Computed values

Q: What does r²SCAN give for O8Si3Zr [Fmm2, orthorhombic]?
A: The lattice parameter a is 5.447 Å, the lattice parameter b is 12.92 Å, the unit cell dimension c is 13.96 Å, the mass density is 2.052 g/cm^3, the mean NN distance is 1.638 Å and the shortest center-to-vertex distance in the Si coordination polyhedron is 1.606 Å.

Task: estimate the PBE result for Cs2FI [R-3m].
Answer: lattice parameter a 4.813 Å, unit cell dimension c 25.04 Å, mass density 4.083 g/cm^3, mean NN distance 3.351 Å, shortest center-to-vertex distance in the Cs coordination polyhedron 3.204 Å and d_max from Cs to its first coordination shell 3.204 Å

Task: estimate the PBEsol result for N3Ti2Zr [P2/m, monoclinic].
Answer: lattice parameter a 5.316 Å, lattice parameter b 3.070 Å, unit cell dimension c 7.514 Å, mass density 6.201 g/cm^3, mean NN distance 2.142 Å and conventional unit cell angle β 90.13 deg

Experiment gives Se2Sn (P-3m1) at ambient pressure a = 3.807, c = 6.128 Å (diffraction). Experiment gives Se2Sn (trigonal, P-3m1) at ambient pressure a density of 6.01 g/cm³.
Q: What does PBE+D3(BJ) give for CdI2-type Se2Sn (at p = 4 GPa)?
A: The lattice parameter a is 3.792 Å, the mass density is 6.571 g/cm^3, the mean NN distance is 2.706 Å, the shortest center-to-vertex distance in the Se coordination polyhedron is 2.706 Å, the d_max from Se to its first coordination shell is 2.706 Å and the relative volume change is -8.931 %.

Task: estimate the r²SCAN result for N2O3Ti3 [Cm, monoclinic] (-0.5% (010) biaxial strain).
Answer: lattice parameter a 9.657 Å, lattice parameter b 3.846 Å, unit cell dimension c 9.795 Å, mass density 4.010 g/cm^3, mean NN distance 1.934 Å and shortest center-to-vertex distance in the N coordination polyhedron 1.967 Å

Task: estimate the PBE result for HfO4Sn [I4_1md, tetragonal].
Answer: lattice parameter a 6.864 Å, unit cell dimension c 6.499 Å, mass density 7.835 g/cm^3 and mean NN distance 2.094 Å

Task: estimate the PBE+U result for GdNd3Fe3Si8 [Pmm2].
Answer: lattice parameter a 4.063 Å, lattice parameter b 4.214 Å and unit cell dimension c 15.87 Å

Q: What does rev-vdW-DF2 give for Sb2Se2SnTe2 [R3m, rhombohedral]?
A: The lattice parameter a is 4.240 Å, the unit cell dimension c is 40.18 Å, the mass density is 6.175 g/cm^3 and the mean NN distance is 2.939 Å.

Q: What does PBEsol give for Ag2Au3Pt4Sn3 [P-3m1, trigonal] (at p = 6 GPa)?
A: The lattice parameter a is 4.543 Å, the unit cell dimension c is 11.26 Å, the mass density is 16.04 g/cm^3, the mean NN distance is 2.734 Å, the shortest center-to-vertex distance in the Au coordination polyhedron is 2.730 Å and the d_max from Au to its first coordination shell is 3.263 Å.

Task: estimate the PBE result for CuRu2P2I2 [F-43m] (+1% uniaxial strain along [111]).
Answer: lattice parameter a 10.64 Å, mass density 6.406 g/cm^3, mean NN distance 2.373 Å and shortest center-to-vertex distance in the P coordination polyhedron 2.311 Å

Q: What does PBEsol give for Hf5N6Ti [P4/mmm, tetragonal]?
A: The lattice parameter a is 3.147 Å, the unit cell dimension c is 13.39 Å, the mass density is 12.83 g/cm^3, the mean NN distance is 2.194 Å, the shortest center-to-vertex distance in the Hf coordination polyhedron is 2.139 Å and the d_max from Hf to its first coordination shell is 2.290 Å.

Q: What does PBEsol give for HfSi3C4 [P3m1]?
A: The lattice parameter a is 3.186 Å, the unit cell dimension c is 10.57 Å, the mass density is 5.551 g/cm^3 and the mean NN distance is 1.919 Å.